Computed values

cubic BeCu3O4 (P-43m, #215) by N12 (remark: doubtful: the cell is unstable against strain in DFT) → bulk modulus 170 GPa
HfGeO4 (I-4m2) by SevenNet-0 (machine-learned potential) → bulk modulus 169 GPa; vs experimental value: HfGeO4 (I41/a): bulk modulus = 242 GPa (high-pressure angle-dispersive powder X-ray diffraction)
PdTe (F-43m) by r²SCAN → bulk modulus 76 GPa
ZrPt6Al (P4/mmm) by MACE-MPA-0 (machine-learned potential) → bulk modulus 235 GPa
cubic LiLuPtGe (F-43m, #216) by optB86b-vdW → bulk modulus 106 GPa
trigonal LiGeBiS3 (P3m1, #156) by HSE06 → bulk modulus 45 GPa
TaMnPtRh (I-4m2) by PBEsol → bulk modulus 236 GPa
Pd5Ni7 (Cmmm), on the lattice of Co5Ni7 by PBEsol → bulk modulus 461 GPa